1. lithium niobium tungsten oxide (Li5Nb5WO18) (P3): r2SCANh bandgap calculated with spin–orbit coupling (SOC) 4.10 eV, density ρ 5.15 g/cm^3, energy relative to the most stable decomposition products 15 meV/atom
2. cesium palladium platinum selenide (Cs2Pd3PtSe6) (R-3m), temperature: 300, carriers: electrons, doping: 19: r2SCAN's bands with HSE06's correction to the gap (with spin-orbit coupling) bandgap calculated with spin–orbit coupling (SOC) 1.85 eV
3. Ti3SnPo4O16 (C2): r2SCANh bandgap calculated with spin–orbit coupling (SOC) 2.98 eV, density ρ 7.81 g/cm^3
4. BaZrO3 (Pm-3m): r2SCANh bandgap calculated with spin–orbit coupling (SOC) 4.55 eV, density ρ 6.22 g/cm^3, energy relative to the most stable decomposition products -53 meV/atom; vs measured: BaZrO3 (cubic perovskite, Pm-3m): band gap 5.3 eV; BaZrO3 (perovskite type, Pm-3m): density 6.232 g/cm³ (X-ray cell volume)
5. KSnSb (P63mc), temperature: 600, carriers: electrons, doping: 19: r2SCAN's bands with HSE06's correction to the gap (with spin-orbit coupling) bandgap calculated with spin–orbit coupling (SOC) 0.66 eV; vs measured: KSnSb (P63mc): optical gap 0.54 eV (from a Tauc plot for an indirect gap, at an unstated temperature, by diffuse reflectance)
6. lead sulfide (Pb4S7) (C2), temperature: 300, bands: hse06, carriers: holes, doping: 19: derived from HSE06 and from r2SCAN's bands fitted to HSE06's (with spin-orbit coupling) bandgap calculated with spin–orbit coupling (SOC) 1.23 eV
7. In3O3(BO3) (P63/m), temperature: 300, carriers: electrons, doping: 19: r2SCAN's bands with HSE06's correction to the gap (with spin-orbit coupling) bandgap calculated with spin–orbit coupling (SOC) 3.50 eV
8. Ba3Y2ScTi3N9 (C2/c): HSEsol bandgap calculated with spin–orbit coupling (SOC) 2.34 eV, density ρ 5.62 g/cm^3, energy relative to the most stable decomposition products 75 meV/atom
9. AlGeO2N (Cc), temperature: 300, bands: hse06, carriers: electrons, doping: 19: derived from HSE06 and from r2SCAN's bands fitted to HSE06's (with spin-orbit coupling) bandgap calculated with spin–orbit coupling (SOC) 4.79 eV
10. HgZn4Si5As10 (P1): r2SCANh bandgap calculated with spin–orbit coupling (SOC) 1.79 eV, density ρ 5.14 g/cm^3, energy relative to the most stable decomposition products 10 meV/atom
11. lanthanum actinium aluminum oxide (LaAc3Al4O12) (P4/mmm): HSE bandgap calculated with spin–orbit coupling (SOC) 5.27 eV, density ρ 8.26 g/cm^3, energy relative to the most stable decomposition products 6 meV/atom
12. yttrium rhodium telluride (YRhTe) (F-43m), temperature: 600, carriers: holes, doping: 19: r2SCAN's bands with HSE06's correction to the gap (with spin-orbit coupling) bandgap calculated with spin–orbit coupling (SOC) 0.89 eV